We ran HSE06@PBE on rhombohedral WSnNa₂O₆ (R3̄, no. 148) ((0001)-plane biaxial strain: +0.75%) and found that its theoretical VBM–CBM gap is 4.64 eV.
We ran r2SCAN+rVV10 on tetragonal MgLi₂Sb₂O₇ (I4/mmm, no. 139) (under 12 GPa pressure) and found that its theoretical VBM–CBM gap is 2.05 eV.
When tetragonal HfZrO₄ (I4̄m2, no. 119) (biaxially strained by +3% in the (001) plane, cell otherwise fixed) is calculated with HSE06@PBE, the theoretical VBM–CBM gap is 5.77 eV.
When trigonal Al₃P₂As (P3m1, no. 156) ([11̄00] axis strained uniaxially by +0.75%) is calculated with SCAN, the theoretical VBM–CBM gap is 1.80 eV.
When trigonal Al₃ScN₄ (P3m1, no. 156) (under 8 GPa pressure) is calculated with HSE06 hybrid DFT, the theoretical VBM–CBM gap is 4.35 eV.
We ran DFT (PBE) on orthorhombic ZrHfS₄ (Pmmn, no. 59) and found that its theoretical VBM–CBM gap is 0.82 eV.
We ran PBE0@PBE on monoclinic SnHfZn₄O₈ (P2/m, no. 10) and found that its theoretical VBM–CBM gap is 4.17 eV.
When tetragonal Al₂BiLaO₆ (I4̄2m, no. 121) ((001)-plane biaxial strain: +2.4%) is calculated with DFT (PBE), the theoretical VBM–CBM gap is 2.43 eV.
When a sheet of InS (uniaxially strained in-plane by +1.6%, normal to a shortest lattice vector) is calculated with HSE06+D3(BJ)-ATM, the theoretical VBM–CBM gap is 2.73 eV.
When Al4P3As (Cm) (+3.6% biaxial strain in the (001) plane) is calculated with PBE0@PBE, the theoretical VBM–CBM gap is 2.51 eV.
When PbFCl-type ZrOS ((001)-plane biaxial strain: -0.75%) is calculated with DFT (PBEsol), the theoretical VBM–CBM gap is 0.63 eV.
We ran DFT (PBEsol) on monoclinic SnSi₃O₈ (C2, no. 5) ([010] axis strained uniaxially by +3%) and found that its theoretical VBM–CBM gap is 3.54 eV.
When trigonal Cd₃SSeTe (P3m1, no. 156) is calculated with HSE06 hybrid DFT, the theoretical VBM–CBM gap is 0.75 eV.
When monoclinic PtSnS₄ (C2/m, no. 12) is calculated with DFT-LDA, the theoretical VBM–CBM gap is 0.70 eV.
We ran DFT (PBEsol) on orthorhombic FeCsS₂ (Immm, no. 71) and found that its theoretical VBM–CBM gap is 0.68 eV.
Measurements on unstrained GeTe (distorted rock salt, R3m) find a band gap of 0.6 eV. We ran r2SCAN meta-GGA on γ-GeTe ((001)-plane biaxial strain: +2%) and found that its theoretical VBM–CBM gap is 0.57 eV.
We ran PBE+D3 on In2Ga2P3As (Pmm2) (-2% uniaxial strain along [100]) and found that its theoretical VBM–CBM gap is 0.57 eV.
Measurements on AlGaO3 (alloy, R-3c) find a band gap of 6.45 eV (film, XPS energy-loss onset). We ran HSE06@PBE on rhombohedral AlGaO₃ (R3̄, no. 148) (under 4.5 GPa pressure) and found that its theoretical VBM–CBM gap is 6.10 eV.
In the lab, SnO2 (Pbcn) shows a band gap of 3.74 eV (film, optical transmission). When columbite-type SnO₂ is calculated with GW (G₀W₀@PBE), the theoretical VBM–CBM gap is 1.98 eV.
When trigonal Al₃PAs₂ (P3m1, no. 156) is calculated with GW (G₀W₀@PBE), the theoretical VBM–CBM gap is 2.06 eV.
We ran DFT-LDA on tetragonal PtRu (P4/mmm, no. 123) ((001)-plane biaxial strain: +1.6%) and found that its theoretical VBM–CBM gap is 0.00 eV.
In the lab, CuCl (F-43m) shows a band gap of 3.4 eV. When rock-salt CuCl is calculated with r2SCAN meta-GGA, the theoretical VBM–CBM gap is 1.20 eV.
Experiment gives Mo2Se3Te (alloy, P63/mmc) an optical gap of 1.42 eV (1 layer, photoluminescence peak). When trigonal Mo₂Se₃Te (P3̄m1, no. 164) (P3̄m1 ordering, 6% unlike pairs) is calculated with HSE06@PBE, the theoretical VBM–CBM gap is 0.83 eV.
Measurements on GaTe (layered, C2/m) find a band gap of 1.8 eV (0 K). When rhombohedral GaTe (R3m, no. 160) is calculated with HSE06@PBE, the theoretical VBM–CBM gap is 0.49 eV.